Within PBE+D3(BJ), V2S2SeTe (space group P3m1, no. 156) (using the Mo2S2SeTe cell parameters) is found to have an electronic density of states near the Fermi level (within about 0.4 eV) of 0.559 states/eV per atom, a spin polarisation in the vicinity of the Fermi level of -25.91 % and a largest on-site spin moment of 0.857 Bohr magnetons.
As measured, unstrained InGaO3 (P63/mmc) has a volume of 11.42 Å³/atom (diffraction). InGaO3 (space group Cm, no. 8) (-3.6% strain applied along the [010] axis) was studied in DFT (PBE), where its V/N equals 12.4 Å³/atom.